crystal; symmetry; system; theory; remark; result; measured
VIrGa; P-62m; -; LDA; -; DOS near E_F (about ±0.2 eV) 0.541 states/eV per atom; -
Fe2 Zn3; P-3m1, trigonal; -; optB88-vdW; -; total magnetic moment per atom 0.80 μB/atom; -
B4 Mo1 V1; P6/mmm, hexagonal; -; r2SCAN; -; resistivity ρ at 300 K 26.9 μΩ-cm; -
B1 In1 Sb2; R3m, rhombohedral; -; MS-PBEl; -; DOS near E_F (about ±0.2 eV) 0.313 states/eV per atom; -
P1 V1; P6_3/mmc, hexagonal; initially wurtzite; PBEsol; doubtful: two programs disagree under PBEsol; resistivity ρ at 300 K 35.3 μΩ-cm; -
H6 Lu1 Rh1; R-3m, rhombohedral; -; PBEsol+SOC; -; harmonic mean of the directional hole effective masses 0.200 m₀; -
Ti3S5Se; P3m1; -; PBEsol; doubtful: it includes the strain energy of another functional's geometry; formation energy per atom -1.24 eV atom⁻¹; -
Ba1 Ga2 Si2 Sr1; Pmm2, orthorhombic; -; WC; -; DOS near E_F (about ±0.4 eV) 0.425 states/eV per atom; -
YCuMnGe2; I-4m2; -0.75% uniaxial strain along [110]; r2SCAN; -; total magnetic moment per atom 0.74 μB/atom; -
H4 Sn1; C2/c, monoclinic; at 8 GPa; HSE06; -; theoretical E_g^dir 4.566 eV; -
As1 In6 N1 P4; R3, rhombohedral; -; WC; doubtful: it includes the strain energy of another functional's geometry; formation energy per atom -0.12 eV atom⁻¹; -
L12 FePd3; -; at 5 GPa; PBEsol+DMFT; -; "highest long-lived on-site d-electron moment in the paramagnetic (PM) phase 2.985 μB; largest instantaneous d-shell moment m_inst 3.095 μB"; -
VOsPt2; P4/mmm; -; r2SCAN; -; "crystal density 18.32 g/cm3; mean NN distance 2.681 Å; a 3.791 Å; cell length c 3.982 Å; ⟨d_NN⟩ (Os site, 12-fold coordination) 2.726 Å"; -
C1 V2; P-3m1, trigonal; under uniaxial strain of +3% in the [0001] direction; LDA; -; "DOS near E_F (about ±0.2 eV) 0.536 states/eV per atom; strain energy per atom 12.28 meV/atom; uniaxial stress (+ tensile, − compressive) 12.63 GPa"; -
monoclinic InSe; C2/m, monoclinic; +1.12% shear, axes [010] and [100]; HSE06+D3(BJ); -; "theoretical E_g^dir 1.719 eV; strain energy per atom 0.189 meV/atom; shear stress τ 0.305 GPa"; unstrained InSe (rhombohedral, R3m): smallest direct gap = 1.35 eV
B3As2Sb; Imm2; -1.5% uniaxial strain along [010]; MACE-MPA-0 (machine-learned potential); -; "strain energy per atom 1.892 meV/atom; uniaxial stress (+ tensile, − compressive) -2.650 GPa"; -
Ag4 Ge1 Zn4; I4/mmm, tetragonal; -; MACE-MPA-0 (machine-learned potential); -; "elastic stiffness coefficient c44 17.15 GPa; Poisson's ratio (Voigt–Reuss–Hill average) 0.399; polycrystalline longitudinal elastic wave velocity v_l 3.327 km s⁻¹; transverse acoustic velocity v_T in polycrystalline form 1.365 km s⁻¹; θ_D from elastic constants 180.6 K"; -
LiO; P-62m; -; PET-OMAD-S (machine-learned potential); -; volume per atom 8.1 A^3/atom; LiO (P63/mmc): volume = 8.37 Å³/atom (diffraction)
BaCaPt2O6; Amm2; -; SevenNet-l3i5 (machine-learned potential); -; formation energy per atom -1.45 eV atom⁻¹; -
Au1 I4 Rb5; I4/mmm, tetragonal; -; optPBE-vdW; -; volume per atom 49.7 A^3/atom; -
Al2 Ga1 In1 P4; P-42m, tetragonal; -; PBEsol; -; theoretical E_g^dir 1.532 eV; -
Hg1 Pb1 S3 Te2 Zn3; Cm, monoclinic; -; r2SCAN; doubtful; electron effective mass m* 0.34 m₀; -
3R-WS2; -; -; DD-RSH-CAM; -; theoretical E_g^dir 2.507 eV; smallest direct gap = 2.06 eV (3R, 77 K, A exciton transition energy, exciton binding not added)
Na2 O6 Te1 Ti1; R3, rhombohedral; (0001) plane strained biaxially by -0.8%; PBEsol; -; lowest Γ-point phonon frequency excluding acoustic modes (imaginary reported as negative) 156.6 cm⁻¹; -
Mg2Cd4SeTe5; P3m1; -; PBEsol; -; lowest Γ-point phonon frequency excluding acoustic modes (imaginary reported as negative) 18.55 cm⁻¹; -
La2YFe3Si6; C2/m; +3.38% shear strain between [100] and [010]; PBEsol; -; theoretical bandgap energy 0.00 eV; -
Sc3 Zr1; P4/mmm, tetragonal; -; SCAN+rVV10; -; "DOS near E_F (about ±0.2 eV) 1.480 states/eV per atom; mean carrier speed at the Fermi energy 2.325 10⁵ m/s"; -
Ag2 Cl6 Zr1; R-3, rhombohedral; -; PBEsol; -; theoretical bandgap energy 2.51 eV; -
Cu1 Ga2 Pt2; P-3m1, trigonal; -; PBEsol; without LO-TO splitting; maximum zone-center phonon frequency (no LO-TO splitting) 221 cm⁻¹; -
F8 In1 Pd2; C2/m, monoclinic; -; HSE06; -; DOS near E_F (about ±0.4 eV) 0.121 states/eV per atom; -
Co1 Pt2 Sc3; P4/mmm, tetragonal; -; HSE06; -; "DOS near E_F (about ±0.2 eV) 0.352 states/eV per atom; spin polarization P close to the Fermi level 26.86 %; largest local spin magnetic moment μ_spin 1.732 μB"; -
Mg3HgS4; Cmmm; +5.4% shear strain between [100] and [010]; HSE06; -; lowest Γ-point phonon frequency excluding acoustic modes (imaginary reported as negative) 61.38 cm⁻¹; -